First-principles data

| formula | space group | method | bulk modulus [GPa] | observed |
|---|---|---|---|---|
| orthorhombic calcium zirconate | Pnma, No. 62 | MS2 | 161 | bulk modulus = 154 GPa |
| NaI | Fm-3m | r²SCAN0 | 17 | bulk modulus = 15 GPa (isothermal, static compression) |
| bütschliite K<sub>2</sub>Ca(CO<sub>3</sub>)<sub>2</sub> | - | AM05 | 40 | bulk modulus = 48.8 GPa (single crystal, 298 K, single-crystal synchrotron XRD in helium to 6 GPa) |
| strontiofluorite (strontium fluoride) | - | PBE+D3 | 68 | bulk modulus = 74 GPa |
| NaCaB5O6(OH)6·5H2O | P-1 | BLYP | 26 | - |
| Ta<sub>4</sub>AlC<sub>3</sub> | P6<sub>3</sub>/mmc, No. 194 | BEEF-vdW | 237 | bulk modulus = 261 GPa (powder, anvil cell compression) |
| CuH | P63mc | PBE0 | 104 | bulk modulus = 72.5 GPa (298 K, DAC XRD compression) |
| fcc iridium | Fm-3m, No. 225 | r²SCAN, Reuss's bound at 300 K | 366 | bulk modulus = 355 GPa (fcc, 300 K) |
| B2 RuAl | Pm-3m | PET-OMat, Reuss's bound at 300 K, on a structure that the potential relaxed and DFT didn't | 188 | bulk modulus = 208 GPa |
| cubic hafnium(IV) nitride | I-43d, No. 220 | r²SCANh | 221 | bulk modulus = 227 GPa (powder, compression measurements) |
| barium | Im-3m, No. 229 | r²SCAN0 | 9 | bulk modulus = 9.8 GPa (298 K, compressibility) |
| alpha-bismuth(III) selenide | - | BEEF-vdW | 18 | bulk modulus = 53 GPa (rhombohedral tetradymite, 300 K, high-pressure powder XRD) |